C3H3BrO2 (space group Cmc21); r2SCAN+D3(BJ); median photon energy of the optical transitions 8.753 eV
ZrTaV4 (space group Cm); PBEsol; mass per unit volume 8.635 g/cm³; average nearest-neighbour interatomic distance 2.627 Å; a 10.13 Å; unit-cell edge length b 10.10 Å; c lattice constant 8.725 Å; β angle of the conventional unit cell 124.9 degrees
AgTlO2 (space group R-3m); BLYP; electronic DOS in a window of about ±0.2 eV centered on the Fermi energy 0.337 states/eV per atom; avg. Fermi velocity v_F 1.981 10⁵ m/s; Hill shear modulus 17.09 GPa; Young's modulus E in the Hill approximation 47.54 GPa; elastic constant C11 91.13 GPa; elastic constant C12 48.63 GPa
TaZr2C (space group Cmmm), on the lattice of TaTi2C; LDA; electronic DOS in a window of about ±0.2 eV centered on the Fermi energy 0.553 states/eV per atom; avg. Fermi velocity v_F 4.415 10⁵ m/s
Ga3AlTeSe3 (space group P3m1), at 2 GPa; r2SCAN; calculated minimum direct band gap 1.028 eV
RbLi6VO6 (space group R-3m); PBE+U; volume 10 Å3/atom
Na3CrI6 (space group P-31c); LDA (remark: doubtful: it includes the strain energy of another functional's geometry); ΔH_f -1.2 eV/atom
TaNbZn4Tl2 (space group P4/mmm), -0.5% (110) biaxial strain; r2SCAN; a 4.119 Å; c lattice constant 16.01 Å; mass per unit volume 11.54 g/cm³; average nearest-neighbour interatomic distance 2.867 Å; shortest bond length from Ta to its first coordination sphere 2.863 Å; longest Ta–neighbour distance in the first coordination sphere 2.925 Å
YbAu3B2 (space group P6/mmm); MACE-MPA-0 (machine-learned potential) (remark: doubtful: it relaxed to a cell whose proportions differ from the given one's by over 8%); volume 16 Å3/atom
MnAg2Ga (space group P4/mmm); LDA; electronic DOS in a window of about ±0.4 eV centered on the Fermi energy 0.478 states/eV per atom; maximum atom-resolved spin moment 3.204 μ_B
InAl5PAs5 (space group Pmm2); r2SCAN; volume 23 Å3/atom
NaCl-type yttrium monoantimonide; r2SCAN; calculated electronic band gap 0.0 eV
Zr2NbSn2Se10 (space group P3m1); r2SCAN+rVV10; electronic DOS in a window of about ±0.4 eV centered on the Fermi energy 0.201 states/eV per atom
Ru2B3 (space group P63/mmc); PET-OMat-S (machine-learned potential); volume 9 Å3/atom [expt.: volume 9.36 Å³/atom (diffraction)]
Al4NAsSb2 (space group P3m1); r2SCAN; volume 23 Å3/atom
Al4NP2As (space group Pm); LDA (remark: doubtful: it includes the strain energy of another functional's geometry); ΔH_f -0.7 eV/atom